Calculated properties

- rhombohedral boron oxide in R-3c, #167, isolated sheet, 3L: rev-vdW-DF2 hole mass (harmonic mean over directions) 1.274 m_e
- tetragonal ordered Sc0.8Al0.2N in I4/mmm, #139: DFT (PBEsol) volume 10.7 Å³ per atom
- trigonal GdLaO3 in P3m1, #156: PET-OMat-S+D3(BJ) (machine-learned potential) volume 15.2 Å³ per atom
- monoclinic NbO5V in Cm, #8, neutral O-site vacancy (next to 1 Nb and 2 V), 28-site supercell, all Δμ = 0 relative to the elemental phases: r2SCAN meta-GGA formation energy 2.36 eV
- orthorhombic Co2NiRuSi8 in Fmmm, #69, neutral Si-site vacancy, 24-atom host supercell: DFT (PBEsol) density of states within about 0.4 eV of the Fermi level 0.391 states/eV per atom
- trigonal Cd2IP in P3m1, #156: PET-MAD-S 1.6 (machine-learned potential) shear modulus (Hill average) 9.11 GPa, Young's modulus (Hill average) 24.36 GPa, elastic constant C11 61.38 GPa, elastic constant C12 30.76 GPa, elastic constant C13 9.62 GPa, elastic constant C33 28.29 GPa
- Mg2Zn3S5 in Cm: DFT (PBE) lattice constant a 6.785 Å, lattice constant b 3.918 Å, lattice constant c 16.20 Å
- TiZr2NbO8 in Pmmm: revPBE largest spin moment on one atom 0.284 μB
- 1T-SnSe2 in P-3m1, sheet, 2 layers: HSEsol electron affinity 5.29 eV [observed: SnSe2 (P-3m1): electron affinity 5.18 eV (n-type)]
- tetragonal LaNbO8Si2 in I-4m2, #119: DFT (PBEsol) volume 11.8 Å³ per atom
- monoclinic Bi2S2Sb2Se3Te in Cm, #8: PET-MAD-S 1.6+D3(BJ) (machine-learned potential) formation energy -0.32 eV per atom
- copper, slab model of the (110) surface, ≈10-Å-thick layer: DFT-LDA (remark: doubtful) density of states within about 0.2 eV of the Fermi level 0.311 states/eV per atom
- Ba2F2BrCl in P4mm, O substituting for Cl, 1 in 4: DFT (PBEsol) (remark: doubtful) largest spin moment on one atom 0.527 μB
- monoclinic AlGa3Sc2Si4Ta2 in C2, #5: DFT (PBEsol) (remark: doubtful: it includes the strain energy of another functional's geometry) energy of mixing from ScTaGa2Si2 and ScTaAl2Si2 in the C2 structure 0.569 meV/atom
- PdTa2S2Se4 in C2/m, sheet, 1 layer: vdW-DF-C09 work function 5.44 eV
- Cs4Sn3PbI12 in I4/m: HSE06+D3(BJ) (remark: doubtful: it includes the strain energy of another functional's geometry) energy of mixing from CsSnI3 and CsPbI3 in the P4/mbm structure -0.239 meV/atom
- TiGeSi2N4O2 in P1: AM05 volume 13.6 Å³ per atom
- orthorhombic O8Sn7Zn in Pmm2, #25: SevenNet-l3i5+D3(BJ) (machine-learned potential) formation energy -1.31 eV per atom
- CsSi in I41/acd: DFT (PBEsol) lattice constant a 11.20 Å, lattice constant c 18.21 Å
- rhombohedral As2BeSn (11-20) surface in R3m, #160, slab thickness = 6.0 Å: SCAN (remark: doubtful: it includes the strain energy of another functional's geometry) surface energy 0.74 J/m²
- BiBr4O4Sb3, Sn-for-Sb substitution (site 2 of 2) in a sheet, 1 of 6 replaced: r2SCAN meta-GGA (remark: doubtful) electron affinity 5.68 eV
- lacunar spinel GaS8V4 in F-43m, #216: DFT (PBEsol) lattice constant a 9.545 Å, density 4.047 g/cm³, mean distance to the nearest neighbour 2.275 Å, shortest distance between two atoms 2.266 Å [observed: a = 9.661 Å (diffraction)]
- ilmenite-type zinc metastannate (0001) surface, slab thickness = 4.7 Å: DFT (PBEsol) mean distance to the nearest neighbour 1.925 Å, distance between the film's outermost nuclei 2.788 Å, shortest distance between two atoms 1.891 Å
- titanium dioxide, slab model of the (100) surface, about 14 Å thick, with sulfur in place of the outermost oxygen: DFT (PBEsol) (remark: doubtful) density of states within about 0.2 eV of the Fermi level 0.199 states/eV per atom
- monoclinic BiSbTe3 in C2/m, #12, isolated sheet, number of layers: 1: PBE+D3(BJ) ionization potential 5.10 eV
- zinc-blende CdSe in F-43m, (110) surface, 6.5 Å film: DFT-LDA ionization potential 5.86 eV [observed: CdSe (wurtzite, P63mc): ionisation energy 6.62 eV ((110) face, photothreshold)]
- WGeSi, (100) film, about 8 Å thick: DFT (PBE) lattice constant a 3.287 Å, lattice constant b 8.083 Å, mean distance to the nearest neighbour 2.599 Å, height between the outermost atoms 6.782 Å
- rhombohedral ordered Hf0.5Ti0.5C in R-3m, #166: rSCAN density of states within about 0.4 eV of the Fermi level 0.138 states/eV per atom
- cubic AuBe (001) surface in P2_13, #198, slab thickness = 7.0 Å: DFT (PBE) (remark: doubtful: it includes the strain energy of another functional's geometry) surface energy 1.48 J/m²
- orthorhombic N3NbTi2 (010) surface in Immm, #71, slab thickness = 8.6 Å: DFT (PBEsol) (remark: doubtful: it includes the strain energy of another functional's geometry) surface energy 1.60 J/m²
- hexagonal NbSe4W in P-6m2, #187, neutral Nb on the W site, 24-atom host supercell: r²SCAN+D3(BJ) density of states within about 0.4 eV of the Fermi level 0.537 states/eV per atom
- tetragonal Ag2GaInSe4 (100) surface in I-4, #82, slab thickness = 6.0 Å: r2SCAN meta-GGA ionization potential 5.76 eV